ScGaAl2N4 (P3m1) (P3m1 order with 20% unlike pairs) was studied in PBEsol, where its volume equals 11.6 Å³/atom.

Within PBE, PtCu2 (P-3m1) is found to have a volume of 13.4 Å³/atom.

Within PBE, InBSb2 (P3m1) is found to have a volume of 27.0 Å³/atom.

Mn3TeO6 (R-3) (-2% biaxial strain in the (0001) plane) was studied in PBE (remark: not the ground state), where its volume equals 12.3 Å³/atom. Measurements on unstrained Mn3TeO6 (R-3) find a volume of 12.11 Å³/atom (293 K, diffraction).

Within r²SCAN, rhombohedral LaAlO3 (R-3c) is found to have a volume of 10.9 Å³/atom. Measurements on it find a volume of 11.05 Å³/atom (diffraction).

Sm2Mn2Fe15 (R-3m) was studied in PBE, where its volume equals 13.1 Å³/atom.

Sn2GeSi5 (Cm) was studied in GFN1-xTB (tight binding), where its volume equals 24.3 Å³/atom.

Li2TaPO6 (P4/m) was studied in PBE, where its volume equals 9.7 Å³/atom.

Within rigid-ion Morse (force field), Al2O3 (R3m) (-2.4% uniaxial strain along [0001]) is found to have a volume of 8.7 Å³/atom. Experimentally, unstrained Al2O3 (R-3c) has a volume of 8.47 Å³/atom (300 K, diffraction).

Li2NbTaO6 (R3) was studied in SevenNet-0 (machine-learned potential), where its volume equals 11.6 Å³/atom.

GeBi2S2Te2 (I-4m2) (at 4 GPa) was studied in PET-OMAD-S (machine-learned potential), where its volume equals 25.3 Å³/atom.

Within GFN1-xTB (tight binding), 3R-WS2 (R3m) is found to have a volume of 16.9 Å³/atom. Measurements on WS2 (R3m) find a volume of 17.74 Å³/atom (diffraction).

Within PW91, CaMnBi2 (P4/nmm) (remark: not the ground state) is found to have a volume of 27.7 Å³/atom. Measurements on it find a volume of 28.05 Å³/atom (diffraction).

Cu6InBi (Pmm2) (+3% biaxial strain in the (001) plane) was studied in LDA, where its volume equals 14.3 Å³/atom.

LuFe6Ge3Si3 (P-6m2) (+1.6% uniaxial strain along [0001]) was studied in SevenNet-l3i5 (machine-learned potential), where its volume equals 13.3 Å³/atom.

Pb2TiSiO6 (P4/mmm) was studied in PBE, where its volume equals 11.5 Å³/atom.